Formula & Symmetry & System & Functional & Smallest direct energy gap from single-shot GW with r²SCAN orbitals and eigenvalues [eV] & r2SCAN-based G0W0 direct–fundamental gap difference [eV] & experimental value \\
\hline
CsIO3 & R3m, #160 & start: r²SCAN & G0W0 from r2SCAN & 5.62 & 0.00 & band gap = 4.2 eV (powder) \\